Computed values

Q: What does PBE give for monoclinic titanium niobium tungsten carbide (TiNb$_{5}$W$_{2}$C$_{4}$) (space group Pm, monoclinic)?
A: The density of states within about 0.4 eV of the Fermi level is 0.429 states/eV per atom.

Task: estimate the PBEsol result for tetragonal strontium titanium tin oxide (Sr$_{2}$TiSnO$_{6}$) (space group P4/mmm, tetragonal) (external pressure of 2.5 GPa) (remark: doubtful).
Answer: mean electron mass 1.73 electron masses

Task: estimate the PBE result for AlB2-type titanium diboride (space group P6/mmm, hexagonal) (external pressure of 12 GPa).
Answer: volume 8 Å³ per atom
In experiments on TiB2 (P6/mmm) at ambient pressure, the volume is 8.59 Å³/atom (diffraction).

Task: estimate the r²SCAN result for tetragonal NaLi$_{2}$CuTiSe$_{4}$ (space group P$\bar{4}$2m, tetragonal) (remark: doubtful: it includes the strain energy of another functional's geometry).
Answer: energy of formation -1.2 eV per atom

Q: What does PBE give for orthorhombic intermetallic PrFe$_{4}$Bi$_{12}$ (space group Immm, orthorhombic)?
A: The lattice constant a is 9.664 Å, the lattice constant b is 9.666 Å and the lattice constant c is 9.688 Å.

Task: estimate the LAK result for orthorhombic intermetallic MgY$_{2}$NiCd (space group Cmmm, orthorhombic).
Answer: density of states within about 0.2 eV of the Fermi level 0.737 states/eV per atom

Q: What does mBJ give for tetragonal LiCdAsO$_{4}$ (space group I$\bar{4}$, tetragonal)?
A: The mean electron mass is 0.63 electron masses.

Task: estimate the PBEsol result for orthorhombic titanium vanadium oxide (TiVO$_{4}$) (space group Cmmm, orthorhombic) (+2.4% (100) biaxial strain, out-of-plane dimension fixed).
Answer: density of states within about 0.2 eV of the Fermi level 0.522 states/eV per atom, spin polarisation near the Fermi level 99.42 %, largest spin moment on one atom 0.937 μB, energy relative to the unstrained cell 20.53 meV/atom and mean in-plane stress, positive in tension 13.26 GPa

Q: What does PBE give for ScGaAl2N4 (space group Pm) (-1.6% biaxial strain in the (001) plane)?
A: The lattice constant a is 5.117 Å, the lattice constant b is 3.192 Å, the lattice constant c is 5.708 Å, the density is 4.002 g/cm³, the mean distance to the nearest neighbour is 1.919 Å and the shortest distance from Sc to its first shell of neighbours is 2.019 Å.

Task: estimate the EAM (force field) result for rhombohedral ordered W$_{0.5}$Mo$_{0.5}$ (space group R3, rhombohedral) (ε_[1$\bar{1}$00] = -0.5%, uniaxial).
Answer: energy relative to the unstrained cell 0.385 meV/atom and uniaxial stress, positive in tension -1.493 GPa

Task: estimate the vdW-DF result for tetragonal ordered Nb$_{4}$NiSn$_{0.5}$Si$_{0.5}$ (space group P422, tetragonal) ((110) in-plane biaxial strain of +1.5%).
Answer: density of states within about 0.4 eV of the Fermi level 0.924 states/eV per atom

Q: What does PBEsol0 give for cubic ordered Cd$_{0.75}$Zn$_{0.25}$S (space group P$\bar{4}$3m, cubic) (external pressure of 6 GPa)?
A: The computed smallest direct gap is 3.052 eV.